First-principles data

ordered Hf0.5Ti0.5O2 (P-4m2) | mBJ | computed direct band gap: 3.362 eV
hafnium(IV) silicate (P4/mmm) | GGA-PBEsol | mean atomic volume: 9 Å³ per atom [measured: HfSiO4 (I41/amd): volume 10.73 Å³/atom (diffraction)]
NbC (P63/mmc), on the lattice of NbN | GGA-PBEsol | lowest optical-branch frequency at the BZ center (negative for an imaginary mode): 173.6 cm⁻¹
intermetallic Cd5In3 (P3m1) | PET-OMat-S (machine-learned potential) (remark: doubtful: it relaxed to a cell whose proportions differ from the given one's by over 8%) | E_f: 0.0 eV per atom
Mg3Zn5O8 (Imm2), +1.5% biaxial strain in the (010) plane | GGA-PBE | computed bandgap energy: 1.5 eV
tantalum nitride Ta4N5 (I4/m) | GGA-PBEsol | mean atomic volume: 11 Å³ per atom
Zn5S2Se2Te (I-4m2), +2% uniaxial strain along [001] | Stillinger-Weber (force field) | ΔE vs. the undeformed cell: 1.800 meV per atom | longitudinal stress in uniaxial tension (+) or compression (−): 1.255 GPa
GeHf2N4 (Pm) | HSE06@PBE | computed direct band gap: 2.759 eV
LiZn3SbO6 (R-3c) | PW91 | computed direct band gap: 1.642 eV
mercury iron aluminum selenide HgFeAl4Se8 (F-43m) | GGA-PBE | maximum spin magnetic moment on a single atom: 3.206 Bohr magnetons
Rb2V2Sb2O7 (P-3m1) | PBE+U | maximum spin magnetic moment on a single atom: 1.830 Bohr magnetons
intermetallic AuCuIn8 (C222), -4.5% biaxial strain in the (001) plane, other dimensions held | GGA-PBEsol | mean in-plane normal stress in the tension-positive convention: -7.795 GPa
hexagonal close-packed elemental magnesium, +3% biaxial strain in the (10-10) plane, other dimensions held | MEAM (force field) | lowest optical-branch frequency at the BZ center (negative for an imaginary mode): 125.8 cm⁻¹
indium monobismuthide (P4/mmm) | PET-OMAD-S (machine-learned potential) | mean atomic volume: 28 Å³ per atom [measured: InBi (P4/nmm): volume 29.88 Å³/atom (diffraction)]
NbSSe (P-6m2), +1% uniaxial strain along [1-100] | PBE+D3(BJ) | ΔE vs. the undeformed cell: 0.738 meV per atom | longitudinal stress in uniaxial tension (+) or compression (−): 1.430 GPa
hcp hafnium metal (P63/mmc) | GGA-PBE | mean atomic volume: 23 Å³ per atom [measured: volume 22.38 Å³/atom (diffraction)]